Calculated properties

HSE gives the (100) face of monoclinic indium aluminum antimonide In3AlSb4 [C2/m, #12] (21.0 Å film) a work function of 4.6 eV.
BEEF-vdW gives a Fe substitutional on In (3-fold site) in rhombohedral indium selenide In3Se4 [R-3m, #166] (1 in 12) a density of states within about 0.4 eV of the Fermi level of 0.250 states/eV per atom, a spin polarisation near the Fermi level of -37.40 %, a net spin moment of the cell of 3.978 μB and a largest spin moment on one atom of 3.322 μB.
optB86b-vdW predicts that a neutral Ca vacancy in CaSn2S5 [Pmmn] (32-atom cell) has a net spin moment of the cell of 1.998 μB and a largest spin moment on one atom of 0.283 μB.
r²SCAN predicts that tetragonal calcium palladium hydride Ca2PdH4 [I4/mmm, #139] has a formation energy of -0.6 eV/atom.
HSE predicts that the (010) surface of InAl4As2Sb3 [Cm] (4.3 Å film) has a theoretical band gap of 2.1 eV.
MACE-MPA-0 (machine-learned potential) predicts that a Ga substitutional on In (site 2 of 4) in trigonal In4N3P [P3m1, #156] (1 in 16) has a substitution energy of -0.3 eV.
HSE predicts that a neutral missing Pd atom (site 1 of 3) in orthorhombic strontium palladium silicide SrPd4Si [Pmma, #51] (24-atom cell) has a density of states within about 0.4 eV of the Fermi level of 0.268 states/eV per atom.
r2SCAN+D3(BJ) gives monoclinic W2S3Se [Pc, #7] a theoretical widest gap near the Fermi level of 1.132 eV and a theoretical gap between filled and empty levels of 1.132 eV.
GGA-PBEsol gives tetragonal Ti-Ni-Cu compound Ti4NiCu [P4/mmm, #123] a density of states within about 0.4 eV of the Fermi level of 0.766 states/eV per atom, a shear modulus (Hill average) of 62.97 GPa, a Young's modulus (Hill average) of 165.1 GPa, an elastic constant C11 of 238.2 GPa, an elastic constant C12 of 80.08 GPa and an elastic constant C13 of 124.6 GPa.
GGA-PBEsol gives rhombohedral lanthanum iron silicide LaFe2Si [R3m, #160] a density of states within about 0.4 eV of the Fermi level of 0.906 states/eV per atom, a spin polarisation near the Fermi level of 6.79 % and a largest spin moment on one atom of 1.081 μB.
rev-vdW-DF2 predicts that the (10-10) face of trigonal Mg-Pd-Al compound Mg3Pd4Al2 [P-3m1, #164] (11.3 Å film) (remark: doubtful: it includes the strain energy of another functional's geometry) has a surface energy of 1.4 J/m2.
HSE gives the (010) face of orthorhombic calcium cadmium arsenide Ca2CdAs2 [Cmc21, #36] (16.2 Å film) a theoretical smallest direct gap of 1.189 eV. In experiments on bulk Ca2CdAs2 (Cmc21), the band gap is 1.0 eV (UV/vis absorption).
r²SCAN gives tetragonal Ti-Ni-Al compound TiNi4Al5 [P4/mmm, #123] a density of states within about 0.2 eV of the Fermi level of 0.471 states/eV per atom.
r2SCAN-L predicts that tetragonal GeS2 [I-42d, #122] has a volume of 24 Å³/atom. Experimentally, it has a volume of 22.88 Å³/atom (diffraction).
mBEEF predicts that triclinic Ta-W compound TaW [P-1, #2] has a theoretical band gap of 0.0 eV.
GGA-PBEsol predicts that Ag substituting for Cu in MgLaCu2Si2 [C2/m] (1 in 8) has a density of states within about 0.4 eV of the Fermi level of 0.357 states/eV per atom.
rev-vdW-DF2 predicts that a freestanding sheet of monoclinic Hf3Ti2S2Se8 [C2/m, #12] (2 layers) has an ionization energy of 5.7 eV.
r²SCAN predicts that the (010) face of monoclinic nickel aluminum phosphide Ni2AlP [P21/c, #14] (10.9 Å film) has a surface energy of 1.5 J/m2.
HSE predicts that triclinic Cs2Al2P2O9 [P-1, #2] has a theoretical widest gap near the Fermi level of 6.687 eV and a theoretical gap between filled and empty levels of 6.687 eV.
v2-sregTM predicts that a Ge substitutional on Sn in tetragonal Au-In-Sn compound AuInSn [P42/mmc, #131] (25% Ge) has a density of states within about 0.4 eV of the Fermi level of 0.363 states/eV per atom.
MACE-MPA-0 (machine-learned potential) predicts that a Ga substitutional on Zn (site 2 of 4) in orthorhombic BeZn4Se3Te2 [Imm2, #44] (1 in 12) has a substitution energy of 0.6 eV.
DD-RSH-CAM gives rhombohedral KScSeTe [R3m, #160] a theoretical widest gap near the Fermi level of 1.952 eV and a theoretical gap between filled and empty levels of 1.952 eV.
GGA-PBEsol predicts that neutral interstitial C in monoclinic hafnium zirconium nitride Hf5ZrN6 [Cm, #8] (36-atom cell, from the pure elements) has a formation energy of 4.8 eV.
DFT-LDA predicts that orthorhombic Ba6Au3SbAs2 [Immm, #71] (remark: doubtful: it includes the strain energy of another functional's geometry) has a formation energy of -0.9 eV/atom.
PET-MAD-S 1.6 (machine-learned potential) gives the (010) face of monoclinic hafnium molybdenum antimonide HfMoSb4 [Cm, #8] (5.4 Å film) a surface energy of 1.1 J/m2.
MACE-MPA-0 (machine-learned potential) predicts that orthorhombic scandium aluminum tantalum oxide ScAlTa2O8 [Cmmm, #65] has a formation energy of -3.2 eV/atom.
HSE predicts that Mn2FeCo5Ni12 [Pm] (remark: doubtful: the run may have ended in a false, metastable or unconverged electronic or spin state) has a density of states within about 0.4 eV of the Fermi level of 0.273 states/eV per atom and a spin polarisation near the Fermi level of -28.90 %.
GGA-PBEsol predicts that the (10-11) surface of CaZn2Sb2 [P-3m1] (13.6 Å film) has an electron affinity of 3.7 eV.
SG4 gives orthorhombic Al5PAsSb3 [Imm2, #44] (remark: doubtful: it includes the strain energy of another functional's geometry) a formation energy of -0.1 eV/atom.
MS-PBEl predicts that cubic Ti-Nb-Mo compound TiNbMo2 [Fm-3m, #225] has a density of states within about 0.2 eV of the Fermi level of 1.152 states/eV per atom and a mean Fermi velocity of 4.941 10⁵ m/s.
PET-OMat-S (machine-learned potential) gives a neutral missing Ti atom in tetragonal Zr-Ti-Fe compound ZrTiFe2 [P4/mmm, #123] (32-atom cell, from the pure elements) a formation energy of 4.0 eV.
GGA-PBEsol gives the (010) face of orthorhombic Zn-Ga-Al compound Zn2Ga3Al3 [Immm, #71] (9.9 Å film) a surface energy of 0.9 J/m2.